First-principles data

| crystal | symmetry | system | method | remark | result | experiment |
|---|---|---|---|---|---|---|
| In2AlGaO6 | #146 | +2.4% biaxial strain in the (0001) plane | DFT-PBEsol | - | strain energy per atom 15.07 meV atom⁻¹; mean biaxial stress (tension positive) 9.064 GPa | - |
| KBr | #225 | on the lattice of KI | DFT (LDA) | - | GH 6.10 GPa; polycrystalline Young's modulus (Hill) 13.79 GPa; C11 14.65 GPa; C12 2.02 GPa; C44 5.95 GPa | unstrained KBr (Fm-3m): shear modulus 7.9 GPa, Young's modulus 27.4 GPa, C11 35 GPa (single crystal, 298 K, adiabatic); unstrained KBr (cubic, Fm-3m): C12 5.8 GPa (single crystal, 298 K); unstrained KBr (rock-salt, Fm-3m): C44 5.1 GPa (single crystal, 293 K) |
| Mn2CoAu | P4/mmm | +3.6% shear strain between [110] and [001] | DFT-PBEsol | not the ground state | N(E) within ~0.2 eV of EF 0.514 states/eV per atom; mean magnitude of the group velocity on the Fermi surface 4.502 10⁵ m/s; spin polarization ratio near the Fermi energy -16.55 %; highest spin moment of any atom 3.368 Bohr magnetons; strain energy per atom 6.106 meV atom⁻¹; shear stress 3.991 GPa | - |
| Ca5CdO6 | #8 | +0.75% uniaxial strain along [100] | PET-OMAD-S (machine-learned potential) | - | cell volume per atom 15.9 Å3/atom | - |
| Zr3Ge3N8 | R3 | - | revTPSS | - | CBM effective mass 1.93 m0 | - |
| PbO | #31 | -1.6% biaxial strain in the (010) plane | DFT (LDA) | doubtful | wavenumber of the lowest-lying optical phonon at the Brillouin zone centre (negative if imaginary) 54.19 cm-1 | - |
| tetragonal ZrO2 | - | +1.2% biaxial strain in the (001) plane | GW (G0W0@LDA) | - | calculated direct band gap 5.579 eV | ZrO2 (tetragonal, P42/nmc): smallest direct gap 5.87 eV (film, nanostructure, 5 nm layers in Al2O3 nanolaminate, Al2O3 absorption subtracted, optical transmission and reflection) |
| beta-MgCl2 | P-3m1 | - | r2SCAN+D4 | - | calculated energy band gap 6.45 eV | MgCl2 (R-3m): band gap 9.2 eV |
| wurtzite SiGe | - | - | DFT-PBE | - | calculated energy band gap 0.45 eV | Si0.5Ge0.5 (alloy, amorphous): optical gap 1.43 eV (film, hydrogenated a-Si,Ge:H, about 50 at.% Ge, magnetron sputtered, Tauc plot) |
| Sr2TiSnO6 | #123 | +2.25% shear strain between [110] and [001] | DFT-PBE | - | strain energy per atom 1.905 meV atom⁻¹; shear stress 2.068 GPa | - |
| SnGe2O6 | #5 | +2% biaxial strain in the (010) plane | MACE-MPA-0 (machine-learned potential) | - | strain energy per atom 2.524 meV atom⁻¹; mean biaxial stress (tension positive) 1.255 GPa | - |
| In3Al5N8 | #156 | +2.25% shear strain between [1-100] and [0001] | PET-OMat-S (machine-learned potential) | - | strain energy per atom 1.444 meV atom⁻¹; shear stress 1.611 GPa | - |
| InAlAs2 | #123 | - | DFT-PBEsol | - | N(E) within ~0.2 eV of EF 0.504 states/eV per atom; mean magnitude of the group velocity on the Fermi surface 6.772 10⁵ m/s | - |
| ZrVN2 | P4/mmm | +0.75% uniaxial strain along [110] | DFT-PBEsol | - | cell length a 3.092 Å; lattice parameter c 4.359 Å; crystallographic density Dx 6.782 g/cm³; average nearest-neighbour interatomic distance 2.177 Å; minimum first-shell distance around V 2.177 Å; longest V–X distance (X = first-shell neighbor) 2.196 Å | - |
| HInO2 | Pa-3 | started as P213 | rSCAN | - | calculated direct band gap 2.599 eV | HInO2 (Pmn21): optical gap 3.7 eV (at an unstated temperature, by diffuse reflectance, on a powder) |
| Ru2CoPdSi8 | #160 | - | MACE-MPA-0 (machine-learned potential) | - | GH 11.04 GPa; polycrystalline Young's modulus (Hill) 32.35 GPa; C11 171.0 GPa; C12 135.0 GPa; C13 155.2 GPa; C33 193.2 GPa | - |
| Fe6CoNi5 | #123 | - | MACE-MPA-0 (machine-learned potential) | - | enthalpy of formation -0.03 eV/atom | - |
| KSn2Cl5 | #140 | - | DFT-PBE | without LO-TO splitting | ω_max(Γ) 247 cm-1 | - |
| Ta2O5 | #65 | +0.75% biaxial strain in the (001) plane | r2SCAN0 | - | calculated direct band gap 5.226 eV | unstrained Ta2O5 (Amm2): band gap 4.0 eV (powder, diffuse reflectance) |
| Pb2CGe | #160 | +5.4% shear strain between [0001] and [1-100] | DFT (LDA) | doubtful | mean magnitude of the group velocity on the Fermi surface 7.776 10⁵ m/s | - |
| SnPtS4 | #12 | - | optB88-vdW | without LO-TO splitting | ω_max(Γ) 326 cm-1 | - |
| NdSn2Pb | #123 | - | PET-OMat-S (machine-learned potential) | without LO-TO splitting | ω_max(Γ) 119 cm-1 | - |
| C15 YIr2 | #227 | -0.5% biaxial strain in the (001) plane | DFT-PBEsol | - | crystallographic density Dx 15.02 g/cm³; average nearest-neighbour interatomic distance 2.789 Å; minimum first-shell distance around Ir 2.636 Å; longest Ir–X distance (X = first-shell neighbor) 2.650 Å; strain perpendicular to the (001) plane 0.532 % | - |
| InBNAs | #160 | at 2 GPa | DFT (r2SCAN) | - | cell volume per atom 14.8 Å3/atom | - |
| ZrTaC | #160 | on the lattice of TiTaC | MS2 | - | calculated energy band gap 0.00 eV | - |
| alpha-Si3N4 | #159 | at 1.5 GPa | DFT-PBE | - | cell length a 7.816 Å; lattice parameter c 5.666 Å; crystallographic density Dx 3.108 g/cm³; average nearest-neighbour interatomic distance 1.742 Å; minimum first-shell distance around Si 1.735 Å; longest Si–X distance (X = first-shell neighbor) 1.763 Å | Si3N4 (hexagonal, P31c) at ambient pressure: a = 7.748, c = 5.618 Å (298 K, hexagonal form with the longer c axis); Si3N4 (α, P31c) at ambient pressure: density 3.2 g/cm³ (300 K) |
| CuPt-ordered In2SbAs | - | +1.2% biaxial strain in the (0001) plane | PET-OMat-S (machine-learned potential) | - | cell volume per atom 33.7 Å3/atom | - |
| WMoO6 | #6 | - | rVV10 | - | cell volume per atom 12.9 Å3/atom | - |
| CdZnO2 | #156 | - | DFT-PBEsol | - | crystallographic density Dx 6.310 g/cm³; average nearest-neighbour interatomic distance 2.012 Å; cell length a 3.370 Å; lattice parameter c 5.614 Å; average distance from the Cd site to its 4 nearest neighbors 2.161 Å | - |
| Ru2PtNi | P2/m | at 5 GPa | DFT (LDA) | - | cell volume per atom 12.7 Å3/atom | - |
| Si2CO6 | #5 | - | PBE+D3 | - | CBM effective mass 0.54 m0 | - |
| SnGeSe4 | #164 | - | DFT (LDA) | doubtful: it includes the strain energy of another functional's geometry | enthalpy of formation -0.22 eV/atom | - |